* Ta2RuNi (space group No. 123): DFT-r2SCAN V/N 14.9 Å^3/atom
* ZrTiZn2Si4 (space group No. 99): BLYP V/N 16.3 Å^3/atom
* Cu3AsS4 (space group I-42m), +1% uniaxial strain along [100]: DFT-HSE06 V/N 18.5 Å^3/atom [expt.: unstrained Cu3AsS4 (Pmn21): volume = 18.37 Å³/atom (diffraction)]
* MgTaZn2 (space group No. 225): HSE12 V/N 16.4 Å^3/atom
* SiGe (space group No. 95), +2.4% uniaxial strain along [001]: PET-OMAD-S (machine-learned potential) V/N 21.4 Å^3/atom
* FeAuNi (space group No. 107): DFT-PBEsol V/N 13.0 Å^3/atom
* Ni3C (space group R-3c), -1% biaxial strain in the (10-10) plane: PET-OMAD-S (machine-learned potential) V/N 9.4 Å^3/atom
* LiCu2BiS4 (space group No. 121), +0.75% biaxial strain in the (001) plane: DFT-PBEsol V/N 20.5 Å^3/atom
* FrAlTe2 (space group No. 194): DFT-r2SCAN V/N 34.6 Å^3/atom
* AgMnO2 (space group No. 12), -1% biaxial strain in the (100) plane: DFT-PBEsol (remark: not the ground state) V/N 12.1 Å^3/atom
* Cs2Ag2Si3C (space group Pmm2): DFT-PBEsol V/N 42.8 Å^3/atom
* SrAgO2 (space group C2/m): DFT (LDA) V/N 14.6 Å^3/atom